Computed values

compound & space group & case & method & remark & ionization energy [eV] & experiment \\
\hline
SrAl$_2$Si$_2$ & No. 164 & (11$\bar{2}$0) slab, d$_{slab}$ = 4.2 Å & DFT (PBE) & - & 3.76 & - \\
rhombohedral MoS$_2$ & - & 2D sheet, 2-layer slab & DFT-LDA & doubtful & 5.49 & MoS2 (2H monolayer, P63/mmc): ionisation energy = 6.02 eV (monolayer, UPS) \\